We ran DFT (r2SCAN) on Pt2TeSe (R3m) and found that its resistivity at 300 K is 16 μΩ cm.

When Bi2 K2 O12 Ta2 W1 (Aea2, orthorhombic) is calculated with hybrid DFT (HSE06), the calculated band gap is 1.9 eV.

When B1 H3 Li1 (C2/m, monoclinic) (window: 1500 3000) is calculated with DFT (r2SCAN), the strongest infrared line between 1500 and 3000 cm⁻¹ is 2318 cm⁻¹, the strength of the strongest infrared line between 1500 and 3000 cm⁻¹ is 410 km/mol per formula unit, the strength per volume of all the infrared lines between 1500 and 3000 cm⁻¹ is 29.33 km/mol per Å³, the share of the strongest infrared line between 1500 and 3000 cm⁻¹ in the strength of all is 20 % and the highest vibration at Γ, without the longitudinal shift is 2358 cm⁻¹.

We ran r2SCAN+rVV10 on BiSb3O6 (R-3m) and found that its highest vibration at Γ, without the longitudinal shift is 702 cm⁻¹, its strongest Raman line between 120 and 400 cm⁻¹ is 236 cm⁻¹, its scattering efficiency of the strongest Raman line between 120 and 400 cm⁻¹ is 1338.0 10⁻⁹ per cm and steradian, its scattering efficiency of all the Raman lines between 120 and 400 cm⁻¹, longitudinal ones aside is 1970.8 10⁻⁹ per cm and steradian and its share of the strongest Raman line between 120 and 400 cm⁻¹ in the spectrum's area is 50 %.

We ran DFT (r2SCAN) on As1 Mn1 Ru1 (P4/nmm, tetragonal) and found that its energy of formation is -0.4 eV per atom.

We ran at 0 K, r2SCAN+rVV10 on Ca5 Cl20 Cs6 Tl4 (Imm2, orthorhombic) and found that its largest clamped Pockels coefficient r is 7.16 pm/V, its largest clamped n³r is 35.5 pm/V and its clamped n³r over the permittivity along the field in the best direction is 3.66 pm/V.

We ran linear response in r2SCAN on Ba1 Bi4 La3 (Pm-3m, cubic) and found that its electron-phonon coupling λ in r2SCAN is 0.28.

When Li2 O1 (P63/mmc, hexagonal) is calculated with hybrid DFT (HSE06), the calculated least direct gap is 7.21 eV.

We ran DFT-PBE on Ca3 N1 Tl1 (Pm-3m, cubic) and found that its net moment is 0.0 μB per atom.

We ran r2SCAN, of the electrons alone, at long wavelengths on Nb1 O4 Y1 (I41/amd, tetragonal) and found that its refractive index is 1.942 and its birefringence is 0.146.

When B1 Br1 Se3 Tl4 (R3m, rhombohedral) is calculated with DFT-PBEsol, the net moment is 0.0 μB per atom.

In the lab, As1 Cl1 Hg3 S4 (P63mc) shows an optical gap of 2.41 eV (taken as an indirect gap, at room temperature, from a Tauc plot of absorption, on a single crystal). When As1 Cl1 Hg3 S4 (P63mc, hexagonal) is calculated with hybrid DFT (HSE06), the calculated band gap is 2.2 eV.